At the MACE-MPA-0 (machine-learned potential) level, TaFe2 in Fd-3m shows a bulk modulus of 198 GPa.
According to WC, MgZnAsCl in P3m1 (remark: doubtful: it includes the strain energy of another functional's geometry) has a formation energy of -0.49 eV/atom.
According to DFT (PBEsol), LaCrGe3 in P63/mmc ((10-10) plane strained biaxially by -1.5%) has a density of states within about 0.2 eV of the Fermi level of 0.343 states/eV per atom, a spin polarisation near the Fermi level of -50.25 %, a largest spin moment on one atom of 1.268 μB, an energy relative to the unstrained cell of 6.134 meV/atom and a mean in-plane stress, positive in tension of -3.620 GPa. Experiment gives unstrained LaCrGe3 (P63/mmc) an ordered moment of 1.22 μB (for Cr, by neutron diffraction).
According to DFT (PBEsol), CoZr3Ni2Si3 in P3m1 has a density of states within about 0.2 eV of the Fermi level of 0.570 states/eV per atom.
According to r2SCAN+rVV10, ZrMoS4 in P-6m2 ((0001) plane strained biaxially by -2.4%) has a lowest optical phonon at the zone centre (negative if imaginary) of 25.08 cm⁻¹.
At the PBE+D3(BJ) level, TiMoS2Se2 in P-6m2 shows a density of states within about 0.2 eV of the Fermi level of 0.375 states/eV per atom.
At the rev-vdW-DF2 level, Ba2ZrTiO6 in Amm2 (+3% biaxial strain in the (001) plane, other dimensions held) shows a mean electron effective mass of 1.16 m_e.
At the HSE06 hybrid DFT level, zinc-blende Si0.5Ge0.5 in F-43m ((001) plane strained biaxially by -0.75%) shows a calculated band gap of 1.10 eV. Experiment gives Si0.5Ge0.5 (alloy, amorphous) an optical gap of 1.45 eV (film, hydrogenated a-Si,Ge:H, about 50 at.% Ge, glow discharge, Tauc plot).
According to DFT (PBEsol), ZrWMo2N4 in P2/m (at 1.5 GPa) has a density of states within about 0.2 eV of the Fermi level of 0.439 states/eV per atom.
According to r2SCAN meta-GGA, titanium(IV) oxide in P3121 (remark: doubtful: it includes the strain energy of another functional's geometry) has a formation energy of -3.16 eV/atom. Measurements on TiO2 (phase not stated) find a formation enthalpy of -939.7 kJ/mol (298.15 K).
At the DFT-LDA level, PdNi3Ag2Sn2 in Pm (+1.5% biaxial strain in the (010) plane) shows a density of states within about 0.2 eV of the Fermi level of 0.597 states/eV per atom.
At the GW (G0W0@PBE) level, ordered In0.5Ga0.5N in P3m1 shows a calculated band gap of 0.72 eV. Experiment gives In0.5Ga0.5N (alloy, wurtzite, P63mc) a band gap of 1.75 eV (film, 295 K, optical absorption).